DFT results

Mg4ZnSe5 (space group Cmc21) was studied in r²SCAN, where its electronic permittivity by r2SCAN equals 4.58.
Within a hybrid's calculation of manganese's light (HSE06 ΔSCF on r2SCAN+U's structure, scaled to measurement), Zn3BeS4 (space group R3m) is found to have an energy of Mn²⁺'s emission of 2.031 eV.
Sc5Se5S2 (space group C2/m) was studied in r²SCAN, where its net moment equals 0.00 μB/atom.
Au2SbS2 (space group C2/m) was studied in r2SCAN+rVV10, where its shear modulus equals 7 GPa and its Young's modulus equals 19 GPa.
The (110) surface of Mn4FeAl5 (space group P4/mmm) was studied in r²SCAN, where its surface energy equals 1.75 J/m2.
The (111) face of alpha-antimony sesquioxide was studied in the study of adsorption in HSE06+D4 (starting from r2SCAN's structures) (remark: at this coverage), where its adsorption energy of H by HSE06+D4 equals 1.48 eV.
Within r2SCAN+rVV10, Ni4Sb3Te5 (space group R3) is found to have a shear modulus of 50 GPa and a Young's modulus of 127 GPa.
A neutral vacancy on the Al sublattice in Sr6La2Al5Ta3O24 (space group R-3m) was studied in r²SCAN, where its change of the net moment by a vacancy equals 1 μB.